Calculated properties

compound; symmetry; system; functional; remark; volume [Å³ per atom]; measured
AlO4W; C2/m; biaxially strained by +1% in the (001) plane; PET-OMAD-S+D3(BJ) (machine-learned potential); -; 9.9; unstrained AlO4W (C2/m): volume = 9.78 Å³/atom (diffraction)
CoRu7; Fm-3m; -; LDA; -; 12.8; -
Cd2S2TeZn; Imm2; -; r²SCAN; -; 26.3; -
Hf2N2Se; P-3m1; -; PBEsol; -; 14.7; -
AuNiY; Imma; -; SG4; -; 17.5; -
calcium chloride; P4_2/mnm; -; r²SCAN; -; 28.6; CaCl2 (Pnnm): volume = 28.09 Å³/atom (diffraction)
Ac4N2O2Se; C2/m; -; r²SCAN; -; 24.9; -
Br2HgI2Ti2; C2/m; -; HSE06; doubtful: it relaxed to a cell whose proportions differ from the given one's by over 8%; 33.8; -
CaMgS2; Cmcm; -; r²SCAN; -; 22.3; -
alpha-lanthanum disulfide; -; -; PBEsol; -; 22.2; LaS2 (Pnma): volume = 22.93 Å³/atom (diffraction)
α-As2Te3; C2/m; -2% biaxial strain in the (001) plane; PET-MAD-S 1.6+D3(BJ) (machine-learned potential); -; 28.6; unstrained As2Te3 (C2/m): volume = 28.25 Å³/atom (diffraction)
copper aluminum diselenide; P4_2/m; biaxially strained by +0.75% in the (001) plane; MACE-MPA-0 (machine-learned potential); -; 27.4; unstrained CuAlSe2 (I-42d): volume = 21.54 Å³/atom (diffraction)